Computed values

tetragonal BaLuTe2F [P4/mmm]; rSCAN; calculated Eg^dir 1.175 eV
CuAl3P2Se2 [P-4m2]; ωB97X; calculated Eg^dir 6.581 eV
orthorhombic Ge2SSe [Pmn2_1], biaxial ε∥ = -0.8%, (010) plane; HSE06@PBE; calculated Eg^dir 1.471 eV; vs lab value: unstrained Ge2SSe (alloy, Pnma): smallest direct gap = 1.38 eV (polarised absorption and photoreflectance)
Sr4PbSeI2 [P2/m]; HSE12s; calculated Eg^dir 0.237 eV
orthorhombic Sc4N2Te3 [Pnma]; AK13; calculated Eg^dir 1.674 eV
orthorhombic Mo2VReS8 (molybdenum vanadium rhenium sulfide) [Imm2], biaxial ε∥ = -2.4%, (010) plane; r2SCAN+D3(BJ); calculated Eg^dir 1.490 eV
tetragonal SO3 (sulfuric anhydride) [P-42_1c], under 2 GPa pressure; optB88-vdW; calculated Eg^dir 5.995 eV
trigonal Ga7AlSe5S3 [P3m1], applied [1-100]–[11-20] shear of +4.5%; HSE06+D3; calculated Eg^dir 2.263 eV; E_strain 6.350 meV per atom; τ_shear 1.786 GPa
Ag2SbOF5 [Imm2]; HSE06 (remark: doubtful: two programs disagree under PBEsol); calculated Eg^dir 3.101 eV
trigonal Pt5S8Se2 [P-3m1], under uniaxial strain of +3% in the [1-100] direction; sX-LDA; calculated Eg^dir 0.825 eV
monoclinic Cd3SnTe3S [Cm], keeping the Pb3SnTe3S lattice; HSE06; calculated Eg^dir 1.069 eV
Hf3Ti2S5Se5 [Cm], -2% biaxial strain in the (010) plane; HISS; calculated Eg^dir 0.973 eV
HfZrSi2C4 [P3m1], +4.5% biaxial strain in the (0001) plane; HSE06; calculated Eg^dir 1.901 eV; median ħω of optical transitions 5.261 eV
Zn4Hg2S5Se [P3m1]; HSEsol; calculated Eg^dir 0.779 eV
monoclinic C5H8Te3 [C2/c]; r2SCAN+D4; calculated Eg^dir 1.149 eV
monoclinic AlB2N3 [Cm], under 4.5 GPa pressure; HSE06@PBE; calculated Eg^dir 4.375 eV
C8H9NS [P-1]; GW (G₀W₀@r2SCAN); calculated Eg^dir 4.530 eV
RhSnTe [P21/c]; HSE06; calculated Eg^dir 0.698 eV
tetragonal BaSrTi2Sn4O12 [I4mm], (001) in-plane biaxial strain of +2%, no out-of-plane cell relaxation; GW (G₀W₀@HSE06); calculated Eg^dir 3.497 eV
triclinic C14H12O8S4 [P-1], under uniaxial strain of +0.5% in the [001] direction; DD-r2SCANH; calculated Eg^dir 2.773 eV
triclinic CF5NS2 [P-1]; r2SCAN+D3(BJ); calculated Eg^dir 3.580 eV
orthorhombic CBr4 (tetrabromomethane) [Fdd2]; rev-vdW-DF2; calculated Eg^dir 2.551 eV
rhombohedral In4GaN5 (indium gallium nitride) [R-3m]; HSE06; calculated Eg^dir 1.306 eV; vs lab value: Ga0.2In0.8N (alloy, P63mc): band gap = 0.98 eV (film, 10 K, photoluminescence)
orthorhombic germanium(II) sulfide; rev-vdW-DF2; calculated Eg^dir 1.146 eV; vs lab value: smallest direct gap = 1.59 eV (single crystal, 295 K, photoreflectance)
SiF4 [C2/c]; GW (G₀W₀@r2SCAN); calculated Eg^dir 13.21 eV
triclinic C4H12I4N2 [P-1]; DD-r2SCANH; calculated Eg^dir 3.877 eV
hexagonal CHCl3 (trichloromethane) [P6_3], under 8 GPa pressure; GLLB-SC; calculated Eg^dir 7.243 eV
triclinic CuAgAl2Te4 (copper silver aluminum telluride) [P1], (001) in-plane biaxial strain of +3%, no out-of-plane cell relaxation; HSE06; calculated Eg^dir 0.730 eV; E_strain 15.71 meV per atom; mean biaxial stress (tension positive) 2.802 GPa
Sr2AuSbO6 [C2/m]; r2SCAN (remark: doubtful: two programs disagree under PBEsol); calculated Eg^dir 2.253 eV
trigonal Sn2Pb2SSe3 [P3m1], under 4.5 GPa pressure; TASK; calculated Eg^dir 1.128 eV
monoclinic C2I4O2Pt2 [C2/c], under 6 GPa pressure; HSE06+D3; calculated Eg^dir 2.240 eV
triclinic Bi6Se4S2Te3 [P-1]; TM; calculated Eg^dir 1.148 eV